DFT results

Within DFT-PBEsol, CoPtNi₂Al₄ in P4mm, #99 is found to have a C13 of 167.5 GPa, a C33 of 228.5 GPa, a C44 of 118.5 GPa, a maximum spin magnetic moment on a single atom of 0.440 μ_B, a ν_H of 0.338 and a longitudinal wave speed c_L in a polycrystal of 5.790 km/s.
A (110)-oriented surface of Zr₄NbZn₅ in P4/mmm, #123 (7.1 Å slab) was studied in DFT-r2SCAN, where its near-Fermi-level density of states (DOS, window half-width ≈ 0.2 eV) equals 0.946 states/eV per atom.
W6PtNi in P4/mmm was studied in BEEF-vdW, where its near-Fermi-level density of states (DOS, window half-width ≈ 0.4 eV) equals 0.821 states/eV per atom.
Within DSH, neutral Oᵢ in CsMnCl₃ (cesium manganese chloride) in Pm3̄m, #221 (30 atoms per supercell) is found to have a computed largest E_g near the Fermi energy of 6.648 eV, a computed E_LUMO − E_HOMO of 6.648 eV, a net magnetic moment of the simulation cell (spin only) of 0.000 μ_B and a maximum spin magnetic moment on a single atom of 4.693 μ_B.
Neutral Ga(Al) in Ga₃AlAs₂Sb₂ in C2, #5 (32 atoms per supercell) was studied in DFT-r2SCAN, where its mean radial displacement of the defect's first coordination shell (positive outward) equals -0.004 Å and its maximum change in position of a host atom equals 0.006 Å.
BaSr₃Zr₂S₄Te₄ in Amm2, #38 was studied in N12 (remark: doubtful: the cell and its end members may not have kept one structure), where its energy of mixing ΔE_mix (reference states: Ba₂ZrS₂Te₂ and Sr₂ZrS₂Te₂, both in space group I4/mmm) equals 2.681 meV/atom.
Fe(Ag) in orthorhombic AgCNS in Pnnm, #58 (1-in-8 replacement) was studied in DFT-HSE06, where its computed largest E_g near the Fermi energy equals 2.255 eV, its computed E_LUMO − E_HOMO equals 2.255 eV, its net magnetic moment of the simulation cell (spin only) equals 3 μ_B and its maximum spin magnetic moment on a single atom equals 2.739 μ_B. When AgCNS (C2/c) is measured, the band gap is 3.4 eV (powder, nanostructure, diffuse reflectance).
Within DFT-HSE06, Os(Fe) in FePd₅Au₂ in I4/mmm, #139 (1-in-4 replacement) is found to have a near-Fermi-level density of states (DOS, window half-width ≈ 0.4 eV) of 0.480 states/eV per atom, a spin polarization ratio near the Fermi energy of 1.56 %, a net magnetic moment of the simulation cell (spin only) of 0.847 μ_B and a maximum spin magnetic moment on a single atom of 3.909 μ_B.